Simulation summary

SnIrMn (F4̄3m) / rVV10 / volume 19.8 Å³/atom; vs measured: volume 19.69 Å³/atom (diffraction)
K2Zn(CN)4 (Fd-3m) / vdW-DF-cx / calculated band gap 6.05 eV
hcp Y (P6₃/mmc) / r2SCAN / isotropic shear modulus 28.7 GPa / isotropic Young's modulus 69.9 GPa / isotropic Poisson's ratio 0.220 / elastic constant C11 83.1 GPa / elastic constant C12 29.1 GPa / elastic constant C13 16.7 GPa; vs measured: shear modulus 25.6 GPa (298 K), Young's modulus 66.2 GPa, Poisson's ratio 0.241 (275 K), C11 77.9 GPa (295 K, measured values compiled by Hearmon), C12 28.5 GPa (hcp, single crystal, 350 K), C13 21 GPa
L12 LuPt3 (Pm-3m) / vdW-DF-cx / volume 16.4 Å³/atom; vs measured: volume 16.33 Å³/atom (diffraction)
CdTmCsTe₃ (Cmcm) / rVV10 / energy of formation -1.05 eV/atom
perovskite NiKF₃ / PBE0 / isotropic shear modulus 43.8 GPa / isotropic Young's modulus 111 GPa / isotropic Poisson's ratio 0.274 / elastic constant C11 154 GPa / elastic constant C12 46.3 GPa / elastic constant C13 46.3 GPa; vs measured: shear modulus 45.6 GPa (cubic perovskite, 298 K, Hill average of measured single-crystal elastic constants, ultrasonic pulse), Poisson's ratio 0.273 (cubic perovskite, 298 K, Hill average of measured single-crystal elastic constants, ultrasonic pulse)
AlZr₃ (Pm3̄m) / LDA / isotropic shear modulus 60.1 GPa / isotropic Young's modulus 153 GPa / isotropic Poisson's ratio 0.273 / elastic constant C11 164 GPa / elastic constant C12 87.1 GPa / elastic constant C13 87.1 GPa; vs measured: Young's modulus 135 GPa (L1_2)
AgInTe2 (I-42d) / PBE0 / calculated band gap 1.58 eV; vs measured: band gap 1.0 eV
Cu₂CaBa₂Tl₂O₈ (I4/mmm) / rev-vdW-DF2 / volume 14.8 Å³/atom; vs measured: volume 14.52 Å³/atom (diffraction)
magnesite (MgCO₃) / HSE06 / energy of formation -2.12 eV/atom; vs measured: formation enthalpy -1095.8 kJ/mol (298 K)
Re₂P (Pnma) / HSE06+D3 / elastic constant C33 616 GPa / elastic constant C44 269 GPa / elastic constant C66 220 GPa
7M-Ta₂Ca₂O₇ / r²SCAN+D4 / volume 12.8 Å³/atom; vs measured: Ta2Ca2O7 (Fd-3m): volume 12.67 Å³/atom (diffraction)
pseudobrookite-type Ti₂MgO₅ / SCAN / energy of formation -3.33 eV/atom; vs measured: formation enthalpy -2509.3 kJ/mol (298 K, solution calorimetry)
VAgK₂S₄ (Fddd) / r²SCAN+D3 / calculated least direct gap 1.62 eV
C15 Fe₂Lu / PBE0 / net moment 1.44 μB/atom; vs measured: saturation moment per atom 0.95 μB (lower end of the range 2.85-3.00 quoted from two earlier measurements)
CrP4 (C2/c) / vdW-DF2 / volume 17.2 Å³/atom
Zn3As2 (P42/nmc) / optB86b-vdW / lattice constant a 8.359 Å / lattice constant c 11.756 Å; vs measured: a = 8.316, c = 11.76 Å (Zn3P2 type)
orthorhombic MnGdO₃ / optB86b-vdW / lattice constant a 5.639 Å / lattice constant b 7.596 Å / lattice constant c 5.311 Å; vs measured: a = 5.318, b = 5.866, c = 7.431 Å (orthorhombic distorted perovskite (Pbnm), single crystal, Pbnm setting, on the paper's own axes)
Heusler MnCo₂Si (Fm3̄m) / LAK / energy of formation -0.32 eV/atom; vs measured: formation enthalpy -169.6 kJ/mol, or -0.4394 eV/atom (powder, 298 K, high-temperature direct synthesis calorimetry)
V₃LiO₈ (P2₁/m) / PBE+U / highest phonon at Γ with LO-TO splitting 1026 cm⁻¹
NdN (Fm3̄m) / HSEsol / lattice constant a 5.110 Å; vs measured: a = 5.15 Å (NaCl type)
B1 NaI / HSE06 / energy of formation -1.41 eV/atom; vs measured: formation enthalpy -287.8 kJ/mol (298 K)
alpha-Li₃N / vdW-DF-cx / volume 11.2 Å³/atom; vs measured: volume 11.36 Å³/atom (diffraction)
Mo₃Zn₂O₈ (P6₃mc) / HSEsol / calculated band gap 2.98 eV; vs measured: band gap 1.75 eV (polar hexagonal A2Mo3O8 (kamiokite type), single crystal, optical transmittance)